{"compound": "cubic Mn2RuSn", "space_group": "#216", "system": "-0.5% biaxial strain in the (111) plane", "method": "HISS", "theoretical band gap [eV]": 0.0}
{"compound": "PdNb2S4Se2", "space_group": "C2/m", "system": "-0.5% uniaxial strain along [010]", "method": "OFR2", "theoretical band gap [eV]": 0.0}
{"compound": "Fe2Ga", "space_group": "#140", "method": "HSE06", "theoretical band gap [eV]": 0.0}
{"compound": "CsRbSe", "space_group": "F-43m", "system": "on the lattice of CsRbTe", "method": "RS-DDH", "theoretical band gap [eV]": 3.2}
{"compound": "PbZn4S3Se2", "space_group": "#12", "method": "GW (G0W0 from r²SCAN)", "theoretical band gap [eV]": 0.8}
{"compound": "Cs2KCo3Se6", "space_group": "#12", "system": "+2.4% biaxial strain in the (100) plane, other dimensions held", "method": "PBEsol", "theoretical band gap [eV]": 0.4}
{"compound": "Lu2OSeF2", "space_group": "#166", "method": "HSE12+SOC", "theoretical band gap [eV]": 4.0}
{"compound": "NaPt2S3", "space_group": "R-3m", "method": "HSE06", "theoretical band gap [eV]": 2.0}
{"compound": "Ga3Al2P5", "space_group": "#119", "method": "DSH", "theoretical band gap [eV]": 2.4}
{"compound": "Ag2Al2STeSe2", "space_group": "C2", "system": "-0.5% biaxial strain in the (001) plane", "method": "PBEsol+D3(BJ)", "theoretical band gap [eV]": 1.2}
{"compound": "CaHg", "space_group": "#63", "experiment": "CaHg (B2 (CsCl type), Pm-3m): band gap = 0 eV (a metal, no gap)", "method": "PBEsol", "theoretical band gap [eV]": 0.0}
{"compound": "CsCl-type IrAl", "method": "HSE12", "theoretical band gap [eV]": 0.0}
{"compound": "Lu2AgSn", "space_group": "#225", "method": "HSE06", "theoretical band gap [eV]": 0.0}
{"compound": "Pb3SnO", "space_group": "#221", "method": "HSE06", "theoretical band gap [eV]": 0.0}
{"compound": "WSSe", "space_group": "#160", "system": "at 6 GPa", "experiment": "WSSe (R3m): optical gap = 1.84 eV (film, 1 layer, photoluminescence band centre)", "method": "GFN1-xTB (tight binding)", "theoretical band gap [eV]": 1.0}
{"compound": "LiNbO3-type zinc metatitanate", "system": "-3% uniaxial strain along [0001]", "experiment": "unstrained ZnTiO3 (R-3): band gap = 3.1 eV", "method": "TPSSh", "theoretical band gap [eV]": 3.9}
{"compound": "Ti3Ni2Ga", "space_group": "#123", "method": "HISS", "theoretical band gap [eV]": 0.0}
{"compound": "SnGeSSe", "space_group": "#160", "system": "at 1.5 GPa", "method": "HSE06", "theoretical band gap [eV]": 0.4}
{"compound": "MgCd2HgTe4", "space_group": "#6", "system": "at 2 GPa", "method": "HSE06", "theoretical band gap [eV]": 1.4}
{"compound": "AuIn3As2Te2", "space_group": "P-4m2", "system": "+4.5% shear strain between [110] and [001]", "method": "LDA", "theoretical band gap [eV]": 0.0}
{"compound": "Cu2InGaTe4", "space_group": "#121", "system": "+1.5% biaxial strain in the (001) plane, other dimensions held", "experiment": "Cu2InGaTe4 (alloy, I-42d): band gap = 1.27 eV (film, optical absorption)", "method": "HSE06", "theoretical band gap [eV]": 0.7}
{"compound": "Ag2PbCl4", "space_group": "#12", "system": "on the lattice of Ag2PbBr4", "method": "DD-RSH-CAM", "theoretical band gap [eV]": 5.3}
{"compound": "MgCdInBi", "space_group": "#47", "method": "HSE06", "theoretical band gap [eV]": 0.0}
{"compound": "BaNi2Pb2O7", "space_group": "#139", "system": "on the lattice of BaNi2Sn2O7", "method": "PBEsol+DMFT", "theoretical band gap [eV]": 0.6}